First-principles data

SrCaGe2Se4 (P2/m), +2.4% biaxial strain in the (001) plane by r2SCAN -> lattice parameter a 7.396 Å, cell length b 4.268 Å, unit cell dimension c 7.127 Å, volumetric mass density 4.630 g/cm3, average nearest-neighbor distance 2.930 Å, shortest Ca–X distance (X in the first shell) 3.000 Å
tetragonal Al2 Cu2 Hf1 Zn2 Zr1 (P-4m2) by r2SCAN -> calculated bandgap energy 0.00 eV
Pd3Ga (Pm-3m) by LDA -> mean atomic volume 14.0 Å^3/atom
monoclinic K1 Se4 Te1 Tl1 (Cm), +2.4% biaxial strain in the (001) plane by HLE16 -> calculated minimum vertical band gap 1.373 eV
ZrPtSn (F-43m) by DSH -> calculated bandgap energy 1.07 eV
Ti6HfNb2In3 (Cmmm), -1.2% biaxial strain in the (001) plane by rev-vdW-DF2 -> calculated bandgap energy 0.00 eV
monoclinic Pt2 S1 Se1 Te2 (Pm) by MS1 -> mean atomic volume 22.4 Å^3/atom
monoclinic As1 S1 Sb1 Se2 (C2/m) by rev-vdW-DF2 -> calculated bandgap energy 0.00 eV
rhombohedral Nb5 Ta2 (R-3m) by MACE-MPA-0 (machine-learned potential) -> min. optical phonon freq. at Γ (imag. as negative) 86.35 1/cm
AgCu3O2 (P2), on the lattice of InCu3O2 by r2SCAN (remark: without LO-TO splitting) -> highest optical phonon frequency at Γ 613 1/cm
MnNi5 (Cmmm) by PBEsol -> bulk modulus 209 GPa
tetragonal Al1 Au1 Ta2 (P4/mmm) by PET-OMat-S (machine-learned potential) -> E_form -0.17 eV atom⁻¹
tetragonal Si7 Sn1 (P-4m2), +1.2% biaxial strain in the (001) plane by PET-MAD-S 1.6 (machine-learned potential) -> mean atomic volume 22.1 Å^3/atom
orthorhombic P2 Sc1 Y2 Zr1 (Immm), +0.8% biaxial strain in the (001) plane by HSE06 -> mean atomic volume 21.0 Å^3/atom
triclinic Al2 Mg1 S2 Se1 Te1 (P1) by HSE06+BSE -> real part of the complex refractive index at 589 nm with excitonic effects 2.537
tetragonal Mg1 Si2 Y3 (P4/mmm) by r2SCAN+D3(BJ)-ATM -> density of states N(E) averaged over approximately EF ± 0.4 eV 0.769 states/eV per atom
tetragonal Ag1 Co1 Cu1 Ti1 (P4mm), at 2 GPa by PBEsol -> ab-plane ρ × λ 9.688 10⁻¹⁶ Ω m², out-of-plane (c-axis) ρλ product 18.39 10⁻¹⁶ Ω m²
BaCaBiF (P4/nmm) by r2SCAN+SOC -> E_form -2.21 eV atom⁻¹
hexagonal Mg1 Ru1 Sc1 (P-62m) by MACE-MPA-0 (machine-learned potential) -> min. optical phonon freq. at Γ (imag. as negative) 66.04 1/cm
rhombohedral B3 Nb1 (R-3m), on the lattice of MoB3 by r2SCAN (remark: without LO-TO splitting) -> highest optical phonon frequency at Γ 902 1/cm
trigonal Pt2 S4 Se2 Sn1 (P3m1), -3% uniaxial strain along [1-100] by rVV10 -> strain-induced change in total energy 7.514 meV/atom, σ_uniaxial (tensile > 0) -3.675 GPa
monoclinic Al2 As1 In2 N3 (Pm), -3% biaxial strain in the (001) plane, other dimensions held by PBEsol -> min. optical phonon freq. at Γ (imag. as negative) 46.85 1/cm
tetragonal Ag2 Cu1 Sb1 Se4 (I-42m) by r2SCAN -> E_form -0.16 eV atom⁻¹
orthorhombic Pd5 Ta1 (Cmmm) by MACE-MPA-0 (machine-learned potential) -> min. optical phonon freq. at Γ (imag. as negative) 87.04 1/cm
BaSr2CaSe4 (Cmmm) by PET-OMat-S+D3(BJ) (machine-learned potential) -> mean atomic volume 30.3 Å^3/atom
Ti2CuGe (P4/mmm), -1% biaxial strain in the (001) plane by HSE06 (remark: without LO-TO splitting) -> highest optical phonon frequency at Γ 339 1/cm
monoclinic Ga1 In3 S2 Se1 Te1 (Cm) by PET-OMat-S+D3(BJ) (machine-learned potential) -> mean atomic volume 28.4 Å^3/atom
monoclinic Ge5 Si3 (Pm) by r2SCAN -> lattice parameter a 6.487 Å, cell length b 3.930 Å, unit cell dimension c 6.795 Å, volumetric mass density 4.289 g/cm3, average nearest-neighbor distance 2.402 Å, β (conventional cell) 90.01 °
BaAsH (R3m) by r2SCAN0 -> calculated minimum vertical band gap 2.738 eV
orthorhombic Bi1 O1 S2 Y1 (Ima2) by SevenNet-0 (machine-learned potential) -> mean atomic volume 20.9 Å^3/atom
HfZrN2O (I4mm), +1% uniaxial strain along [110] by PBEsol -> calculated minimum vertical band gap 1.931 eV
rhombohedral zirconium(IV) nitride (R-3m) by PBEsol -> mean atomic volume 12.0 Å^3/atom [expt.: Zr3N4 (I-43d): volume 10.94 Å³/atom (diffraction)]